DFT results

| compound | space group | system | functional | remark | result | experiment |
|---|---|---|---|---|---|---|
| MgCu₂V₂O₈ | C2/m | Nb_{V}, 1/4 substitution | r2SCAN | not the ground state; doubtful: it includes the strain energy of another functional's geometry | energy of substitution -1.09 eV | - |
| CaCu₂As₂(100) | P4/nmm | d_slab = 4.1 Å | r2SCAN | - | γ_surf 0.68 J/m^2 | - |
| Rh₅Cu(110) | P4/mmm | d_slab = 3.8 Å | r2SCAN | - | mean nearest-neighbor separation 2.548 angstrom; separation of the film's two opposite outermost atomic planes 1.864 angstrom; shortest interatomic contact 2.541 angstrom | - |
| HfSn₂S₃Se₃ | - | Pb_{Sn} (next to 4 S and 2 Se) in a sheet, x_Pb = 10% | PBEsol | - | electron affinity χ 5.76 eV | - |
| chalcopyrite copper gallium telluride | - | Mn_{Cu}, 1/8 substitution | HSE06 | doubtful: the moment doesn't fit the electron count, so bands are partly filled on this k-mesh | calculated largest Eg near the Fermi energy 1.133 eV; calculated gap between the highest occupied and lowest unoccupied levels 0.000 eV; total spin moment per cell 4.5 Bohr magnetons; largest on-site spin moment 4.525 Bohr magnetons | undoped CuGaTe2 (I-42d): band gap 1.24 eV (at about 300 K) |
| Ba2SnTe3 | P-3m1 | - | HISS | - | calculated largest Eg near the Fermi energy 2.082 eV; calculated gap between the highest occupied and lowest unoccupied levels 2.082 eV | - |
| Ca₄MgGa₃ | P4/mmm | Al_{Ga} (site 1 of 3), 1/12 substitution | PBEsol | - | energy of substitution 0.52 eV | - |
| Pt₃Al | I4/mcm | vanadium substitutional on aluminum, 1/8 substitution | r2SCAN | - | unit cell dimension a 5.490 angstrom; lattice parameter c 7.819 angstrom; ⟨dNN⟩ (dopant site, 12-fold coordination) 2.729 angstrom; relative variation of the volume per atom -0.172 % | - |